{"compound": "orthorhombic BiMnS2Cl", "space_group": "Pnma, No. 62", "method": "DFT (PBEsol)", "remark": "not the ground state", "volume [Å³/atom]": 21.5, "experimental value": "volume 22.68 Å³/atom (diffraction)"}
{"compound": "monoclinic Sn3HfS4Se4", "space_group": "Cm, No. 8", "method": "r2SCAN+D3(BJ)", "volume [Å³/atom]": 24.7}
{"compound": "monoclinic Nb10Ta", "space_group": "C2/m, No. 12", "method": "DFT (r2SCAN)", "volume [Å³/atom]": 18.0}
{"compound": "orthorhombic Ba5SSe4", "space_group": "Immm, No. 71", "method": "hybrid DFT (HSE06)", "volume [Å³/atom]": 35.8}
{"compound": "CsGaBiH", "space_group": "P3m1", "method": "DFT (r2SCAN)", "volume [Å³/atom]": 30.1}
{"compound": "Ga2Al3PAs4", "space_group": "R3m", "method": "DFT (PBEsol)", "volume [Å³/atom]": 22.3}
{"compound": "monoclinic Hg2Cd2ZnSe2Te3", "space_group": "Cm, No. 8", "method": "DFT (PBEsol)", "volume [Å³/atom]": 30.6}
{"compound": "tetragonal RbHI2", "space_group": "I4/mcm, No. 140", "method": "hybrid DFT (HSE06)", "volume [Å³/atom]": 39.5}